Calculated properties

Q: What does PW91 give for InAl$_2$P$_2$As (P3m1, #156)?
A: The E$_{form}$ is -0.47 eV/atom.

Q: What does PBE+U give for Mn$_2$AgO$_4$ (Fd$\bar{3}$m, #227)?
A: The maximum site-projected spin moment is 3.910 Bohr magnetons.

Task: estimate the PBEsol result for W$_3$MnCo$_4$P$_4$ (Pm, #6).
Answer: net magnetic moment μ 0.27 Bohr magnetons per atom

Task: estimate the MACE-MPA-0 (machine-learned potential) result for Mg4As2S (P4/mmm).
Answer: E$_{form}$ -0.60 eV/atom

Q: What does PBEsol give for CdCoSeTe (Cm, #8) (keeping the CdMnSeTe lattice)?
A: The net magnetic moment μ is 0.00 Bohr magnetons per atom.

Q: What does PET-OMat-S (machine-learned potential) give for a sheet of In2SeS (-1.2% biaxial strain in its plane)?
A: The lowest optical phonon frequency at Γ (imaginary shown as negative) is 28.11 cm-1.

Q: What does PBE give for MnAlO3 (P-1)?
A: The mean atomic volume is 9.7 A^3/atom.

Q: What does PW91 give for rhombohedral Bi (R-3m) (-3% uniaxial strain along [1-100]) (remark: doubtful)?
A: The density of states within about 0.2 eV of the Fermi energy is 0.101 states/eV per atom.

Task: estimate the PBE result for Fe$_2$Co$_3$Pt$_3$ (P$\bar{4}$m2, #115).
Answer: net magnetic moment μ 1.52 Bohr magnetons per atom

Task: estimate the PBEsol result for zinc silicon nitride (R3m, #160) (remark: doubtful).
Answer: direction-averaged optical dielectric constant 6.070 and static refractive index n(0) averaged over directions 2.464
In the lab, ZnSiN2 (Pna21) shows a refractive index of 2.205 (film, at 676.4 nm, along c, TE max guided mode, assumed to be n_z).

Q: What does PET-MAD-S 1.6 (machine-learned potential) give for ZrWO$_5$ (Pm, #6) (ε$_{biax}$ = -1.5% in the (100) plane)?
A: The mean atomic volume is 13.3 A^3/atom.

Q: What does PET-OMat-S (machine-learned potential) give for MnCoPt$_3$Pd$_3$ (P$\bar{4}$m2, #115)?
A: The bulk modulus B$_0$ is 173 GPa.

Task: estimate the PBE result for aluminum.
Answer: density of states within about 0.2 eV of the Fermi energy 0.389 states/eV per atom, average Fermi velocity 15.00 10⁵ m/s, arithmetic mean of the Voigt and Reuss shear moduli 32.34 GPa, modulus of elasticity (Hill average) 85.32 GPa, elastic stiffness c11 115.2 GPa and elastic stiffness c12 60.30 GPa
Measurements on it find a shear modulus of 26.1 GPa, a Young's modulus of 71 GPa (in tension), a C11 of 108.2 GPa (fcc) and a C12 of 61.3 GPa (fcc).

Q: What does PET-OMat-S+D3(BJ) (machine-learned potential) give for InAl$_2$As$_3$ (I$\bar{4}$m2, #119)?
A: The mean atomic volume is 24.5 A^3/atom.

Task: estimate the PBE+D3(BJ) result for Ge$_2$N$_2$O (Imm2, #44).
Answer: bulk modulus B$_0$ 70 GPa

Q: What does PET-OMat-S (machine-learned potential) give for BaSn$_2$S$_3$ (Cmcm, #63)?
A: The E$_{form}$ is -0.60 eV/atom.

Q: What does AM05 give for dicalcium cuprate (Immm, #71) (keeping the Sr$_2$CuO$_3$ lattice)?
A: The density of states within about 0.2 eV of the Fermi energy is 0.128 states/eV per atom.

Task: estimate the r²SCAN result for B$_3$P$_2$As (Cm, #8) (remark: doubtful).
Answer: electron effective mass m* 0.34 m₀

Q: What does HSE06@PBE give for potassium iodide (Cmcm, #63) (keeping the TlI lattice)?
A: The computed minimum direct band gap is 4.687 eV.
In the lab, unstrained KI (B1 (NaCl-type), Fm-3m) shows a band gap of 6.2 eV.

Q: What does PBE give for In$_2$ScAlN$_4$ (Cm, #8) (uniaxial strain ε = +1% along [100])?
A: The E$_{strained}$ − E$_{unstrained}$ is 0.709 meV/atom and the tension-positive uniaxial stress is 1.630 GPa.

Q: What does PBE give for HfZr3O8 (Pmmm) (at 6 GPa)?
A: The electron effective mass m* is 0.82 m₀.

Task: estimate the PBE result for K2NiF4-type La$_2$CoO$_4$ (ε$_{biax}$ = +1% in the (110) plane).
Answer: lattice parameter along the a axis 3.822 Å, cell length c 12.96 Å, density 7.028 g/cm3, mean nearest-neighbour distance 2.163 Å, shortest La–neighbor distance in the first coordination shell 2.369 Å and maximum distance from La to its first-shell neighbors 2.786 Å

Task: estimate the PBE result for Pb2GeSe3 (P-3m1) (+0.5% biaxial strain in the (10-10) plane).
Answer: E$_{strained}$ − E$_{unstrained}$ 0.392 meV/atom and average of the two in-plane principal stresses (tension taken as positive) 0.451 GPa

Task: estimate the PBEsol result for Cr3Ge (Cmmm).
Answer: E$_{form}$ 0.17 eV/atom